First-principles data

We ran GGA-PBEsol on Ti2AlC MAX phase (P63/mmc) and found that its unit-cell parameter a is 3.039 Å and its lattice parameter c is 13.64 Å. In the lab, Ti2AlC (P63/mmc) shows a = 3.058, c = 13.649 Å (polycrystal).
We ran PBE+D3(BJ) on W3NbSe2Te6 (Pm, monoclinic) and found that its unit-cell parameter a is 6.278 Å, its b-axis lattice constant is 3.441 Å, its lattice parameter c is 13.25 Å, its ρ is 9.133 g/cm³, its mean nearest-neighbour distance is 2.683 Å and its conventional unit cell angle β is 95.16 degrees.
We ran r²SCAN on InAl2SbAs2 (Imm2, orthorhombic) and found that its unit-cell parameter a is 4.211 Å, its b-axis lattice constant is 4.240 Å, its lattice parameter c is 17.92 Å, its ρ is 4.571 g/cm³, its mean nearest-neighbour distance is 2.544 Å and its minimum nearest-neighbour distance is 2.487 Å.
When palladium replacing ruthenium (next to 8 Al and 2 Co) in Ru-Co-Cu-Al compound Ru2CoCuAl8 (P4/mmm, tetragonal) (substituted fraction x = 1/8) is calculated with GGA-PBE, the unit-cell parameter a is 6.018 Å, the lattice parameter c is 5.465 Å, the average bond length at the dopant site (10 nearest neighbors) is 2.566 Å and the relative change in mean atomic volume is 0.199 %.
When LuNi2 Laves phase (Fd-3m) is calculated with GGA-PBE, the unit-cell parameter a is 7.091 Å. Experimentally, it has a = 7.064 Å (powder X-ray diffraction).
When chalcopyrite zinc tin diphosphide is calculated with GGA-PBEsol, the unit-cell parameter a is 5.623 Å, the lattice parameter c is 11.28 Å, the ρ is 4.581 g/cm³, the mean nearest-neighbour distance is 2.401 Å and the minimum nearest-neighbour distance is 2.362 Å. Measurements on it find a = 5.65, c = 11.3 Å and a density of 4.53 g/cm³ (chalcopyrite, from lattice constants).
We ran PBE+D3(BJ) on BiSbSeTe2 (C2/m) and found that its unit-cell parameter a is 19.76 Å, its b-axis lattice constant is 4.242 Å, its lattice parameter c is 7.356 Å, its ρ is 7.219 g/cm³, its mean nearest-neighbour distance is 2.995 Å and its conventional unit cell angle β is 97.11 degrees.
When the Mn-Fe compound Mn2Fe3 (C2/m, monoclinic) is calculated with GGA-PBEsol, the unit-cell parameter a is 8.736 Å, the b-axis lattice constant is 2.773 Å, the lattice parameter c is 6.203 Å, the ρ is 8.602 g/cm³, the mean nearest-neighbour distance is 2.390 Å and the conventional unit cell angle β is 134.6 degrees.